MEAM (force field) predicts that Pt2Mo-type VNi2 (Immm, No. 71) (uniaxial strain ∥ [100]: -1%) (remark: doubtful: it relaxed to a cell whose proportions differ from the given one's by over 8%) has a volume per atom of 12 Å3/atom. When unstrained VNi2 (Immm) is measured, the volume is 11.57 Å³/atom (diffraction).